VNb5N6 (space group P-6m2)
functional: r2SCAN meta-GGA
N(E) within ~0.4 eV of E_F: 0.239 states/eV per atom

rock-salt GaTe (space group Fm-3m)
functional: PBEsol+D3(BJ)
D(E_F): 0.374 states/eV per atom
mean magnitude of the group velocity on the Fermi surface: 12.17 10⁵ m/s

Sr2AlTaO6 (space group P4/mmm), at 2 GPa
functional: r2SCAN meta-GGA
volume change: -1.049 %

MgNiO2 (space group C2/m, #12), -0.75% biaxial strain parallel to (001)
functional: DFT (PBE)
remark: doubtful
largest atomic spin magnetic moment: 1.445 μ_B
ΔE vs. the undeformed cell: 1.133 meV per atom
average in-plane stress (σ_xx + σ_yy)/2 (tensile > 0): -2.655 GPa

AlNbBi2Cl2 (space group P2/m, #10)
functional: WC
calculated energy band gap: 0.0 eV

MnVPAs (space group P3m1, #156)
functional: MACE-MPA-0 (machine-learned potential)
c44: 165.4 GPa
polycrystalline Poisson's ratio ν (Hill average): 0.214
longitudinal acoustic velocity (polycrystalline average): 6.123 km/s
v_t (polycrystal): 3.692 km/s
θ_D from the mean sound velocity: 506.1 K

Hf2SiN4 (space group Cc, #9)
functional: HSE06@PBE
calculated energy band gap: 3.5 eV

NaBiS2 (space group R-3m), +1.6% biaxial strain in the (0001) plane
functional: HSE06@PBE
calculated direct band gap: 2.172 eV
lab value: NaBiS2 (alloy, Fm-3m): band gap 1.4 eV (nanostructure, optical absorption)

HfMoV2O8 (space group P2)
functional: DFT (PBE)
density ρ: 5.649 g cm⁻³
average nearest-neighbor distance: 1.957 Å
lattice parameter a: 5.475 Å
unit cell dimension b: 5.478 Å
lattice parameter c: 5.641 Å
∠(a, c) of the conventional cell: 118.8 °

alpha-CsPbI3 (space group Pm-3m, #221)
functional: LAK
volume: 53 Å³/atom
lab value: CsPbI3 (Pnma): volume 44.51 Å³/atom (295 K, diffraction)

Ag2InSb (space group P4/mmm, #123)
functional: PET-OMat-S (machine-learned potential)
bulk modulus K: 58 GPa

Li3Ag2 (space group P4/mmm, #123)
functional: DFT (PBEsol)
volume: 16 Å³/atom

rock-salt ZnO
functional: SCAN
remark: doubtful: it includes the strain energy of another functional's geometry
heat of formation: -1.5 eV atom⁻¹
lab value: ZnO (P63mc): formation enthalpy -348.28 kJ/mol (298.15 K)

Ta2O5 (space group Cmmm, #65)
functional: DFT (PBE)
heat of formation: -2.9 eV atom⁻¹
lab value: Ta2O5 (phase not stated): formation enthalpy -2090 kJ/mol (298 K)

anti-Ruddlesden-Popper Sr4P2O (space group I4/mmm)
functional: SevenNet-0 (machine-learned potential)
c44: 26.96 GPa
polycrystalline Poisson's ratio ν (Hill average): 0.278
longitudinal acoustic velocity (polycrystalline average): 4.743 km/s
v_t (polycrystal): 2.631 km/s
θ_D from the mean sound velocity: 291.8 K

low cristobalite (SiO2), +2% biaxial strain parallel to (100)
functional: DFT (PBEsol)
calculated direct band gap: 5.520 eV
lab value: unstrained SiO2 (P42/mnm): optical gap 8.75 eV (single crystal, 290 K, optical absorption threshold)

ordered CdSe0.5Te0.5 (space group R3m, #160)
functional: DFT (PBEsol)
structural energy difference relative to the R-3m form: -103.6 meV per atom

HfTaMoC3 (space group C2)
functional: DFT (PBE)
N(E) within ~0.4 eV of E_F: 0.396 states/eV per atom

SrTaNb2O6 (space group Amm2)
functional: DFT-LDA
lattice parameter a: 2.891 Å
unit cell dimension b: 11.62 Å
lattice parameter c: 7.289 Å
density ρ: 7.467 g cm⁻³
average nearest-neighbor distance: 2.026 Å
minimum first-shell distance around O: 1.917 Å

WSnS4 (space group Imma)
functional: r2SCAN meta-GGA
N(E) within ~0.4 eV of E_F: 0.356 states/eV per atom

Mn3SnN (space group R-3m), at 8 GPa
functional: DFT (PBE)
N(E) within ~0.4 eV of E_F: 0.839 states/eV per atom
largest atomic spin magnetic moment: 1.633 μ_B
lab value: Mn3SnN (T1 tetragonal (c/a > 1)) at ambient pressure: ordered moment 3.5 μB (for Mn, Mn(III) site, approximate, preliminary data, neutron diffraction)

SnSe2, sheet, +3% biaxial strain in its plane
functional: SCAN
IP: 6.6 eV

ordered InTe0.5Se0.25S0.25 (space group P3m1, #156), -3% biaxial strain parallel to (0001)
functional: r²SCAN+D3(BJ)
ΔE vs. the undeformed cell: 14.64 meV per atom
average in-plane stress (σ_xx + σ_yy)/2 (tensile > 0): -2.569 GPa

TaVS5 (space group I4mm)
functional: DFT (PBEsol)
density ρ: 2.994 g cm⁻³
average nearest-neighbor distance: 2.215 Å
lattice parameter a: 6.255 Å
lattice parameter c: 11.12 Å
average distance from the S site to its 2 nearest neighbors: 2.269 Å

CdZnNbVO7 (space group P1), -3% biaxial strain in the (001) plane
functional: DFT (PBEsol)
remark: doubtful
hole effective mass (harmonic mean over directions): 2.415 m_e

ScGa3O6 (space group Cm)
functional: MACE-MPA-0 (machine-learned potential)
heat of formation: -2.4 eV atom⁻¹

GaTaC2 (space group P63mc, #186)
functional: HSE06 hybrid DFT
calculated direct band gap: 1.830 eV

ordered Ge0.625Si0.375 (space group Cm, #8)
functional: PET-MAD-S 1.6 (machine-learned potential)
volume: 22 Å³/atom

Cd4SnS3Te2 (space group I4mm, #107)
functional: DFT-LDA
density ρ: 6.629 g cm⁻³
average nearest-neighbor distance: 2.679 Å
lattice parameter a: 4.010 Å
lattice parameter c: 28.65 Å
average distance from the Cd site to its 6 nearest neighbors: 2.848 Å

MnFe2Pt9 (space group P4/mmm, #123), lattice parameters set to MnFe2Ni9 values
functional: DFT-LDA
net magnetic moment μ: 0.0 μ_B/atom

TaInSe2 (space group P-6m2, #187)
functional: DFT (PBEsol)
density ρ: 8.177 g cm⁻³
average nearest-neighbor distance: 2.668 Å
lattice parameter a: 3.393 Å
lattice parameter c: 9.242 Å
average distance from the In site to its 2 nearest neighbors: 2.953 Å

Ag5CuSn2 (space group Pm, #6), +1% axial strain in the [100] direction
functional: PET-OMat-S (machine-learned potential)
volume: 19 Å³/atom